DFT results

In experiments on Ge2SeS (alloy, Pnma), the band gap is 1.38 eV (polarised absorption and photoreflectance). At the HSE06 level, Ge2SeS (Pmn2_1) shows a computed VBM–CBM gap of 1.51 eV.

At the HSE06 level, TlFrI2Br2 (C2/c) shows a computed VBM–CBM gap of 2.21 eV.

Measurements on CdDy2S4 (Fd-3m) find a band gap of 2.5 eV (spinel). At the HSE06 level, CdDy2S4 (Fd-3m) (remark: 4f levels left out) shows a computed VBM–CBM gap of 1.94 eV.

At the r2SCAN level, gadolinium metaborate (P2_1) shows a computed VBM–CBM gap of 4.23 eV.

According to HSE06, silver trifluoride (C2/c) has a computed VBM–CBM gap of 1.34 eV.

According to DD-r²SCANH with spin-orbit coupling, Na2Cd4S5 (P3m1) has a computed VBM–CBM gap of 2.65 eV.

According to an optimally tuned hybrid, lithium aluminum disulfide (Pna2_1) has a computed VBM–CBM gap of 6.47 eV.

According to HSEsol, Cs2Si2S5 (C2/c) has a computed VBM–CBM gap of 4.30 eV.

According to HSE06, RbCoCl3 (Pm-3m) has a computed VBM–CBM gap of 3.38 eV.

When BaIBr (Pnma) is measured, the band gap is 5.58 eV (measured exciton peak). At the HSE06 level, barium bromoiodide (Pnma) shows a computed VBM–CBM gap of 4.44 eV.

In experiments on BiOF (P4/nmm), the band gap is 3.4 eV. According to HSE06, bismuth oxide fluoride (Cc) has a computed VBM–CBM gap of 5.15 eV.

At the r2SCAN level, NiMoB (Pnma) shows a computed VBM–CBM gap of 0.00 eV.

According to HSE06, MnLiP (P4_222) has a computed VBM–CBM gap of 1.67 eV.

According to r2SCAN, AlCr3B2 (Pmm2) has a computed VBM–CBM gap of 0.00 eV.

According to HSE06, WSeBr (F-43m) has a computed VBM–CBM gap of 1.82 eV.

At the DD-r²SCANH with spin-orbit coupling level, SrO2 (P63/mmc) shows a computed VBM–CBM gap of 6.71 eV.

According to r2SCAN, ZrScAs (I4/mmm) has a computed VBM–CBM gap of 0.00 eV.

According to HSE06, MgY4O4Se3 (R-3m) has a computed VBM–CBM gap of 3.23 eV.

According to HSE06, AlInCdTe4 (I-4) has a computed VBM–CBM gap of 2.18 eV.

At the r²SCAN+rVV10 level, CoOHCl (P6_3mc) shows a computed VBM–CBM gap of 1.71 eV.

At the HSE06+D3 level, ZrTiS4 (P2/m) shows a computed VBM–CBM gap of 0.72 eV.

According to r²SCANh, BiLu2O4Br (Amm2) has a computed VBM–CBM gap of 3.07 eV.

According to HSE06, barium orthotitanate (C2/m) has a computed VBM–CBM gap of 5.32 eV.

At the HSE06 level, NaLi3(SO4)2 (P-1) shows a computed VBM–CBM gap of 7.26 eV.